crystal; symmetry; system; theory; B0 [GPa]; measured
Be4Zn4S7Se; P3m1, trigonal; -; PET-OMat-S (machine-learned potential); 75; -
NbC; Fm-3m, cubic; on the lattice of HfC; PET-MAD-S 1.6 (machine-learned potential); 237; unstrained NbC (Fm-3m): bulk modulus 300 GPa (room-temperature experiment of Brown et al. 1966)
ordered Zn0.5Hg0.5S; P3m1, trigonal; -; Stillinger-Weber (force field); 87; -
NbMnCoIn; F-43m, cubic; -; DFT-PBEsol; 205; -
altaite (PbTe); -; -; optB88-vdW; 42; bulk modulus 39.8 GPa
HfTaV4; R-3m, rhombohedral; -; PET-MAD-S 1.6 (machine-learned potential); 135; -
TiSiC2; P3m1, trigonal; -; PET-OMAD-S (machine-learned potential); 181; -
B3AlP2As2; R3m, rhombohedral; -; PET-OMat-S (machine-learned potential); 107; -
InAlAsSb; P3m1, trigonal; on the lattice of InAlPSb; PET-MAD-S 1.6 (machine-learned potential); 66; -
GaBN2; P-4m2, tetragonal; -; AM05; 261; -
In6PSb5; P-4m2; -; PET-OMat-S (machine-learned potential); 41; -
HfMnW; Imma, orthorhombic; -; SevenNet-0 (machine-learned potential); 164; -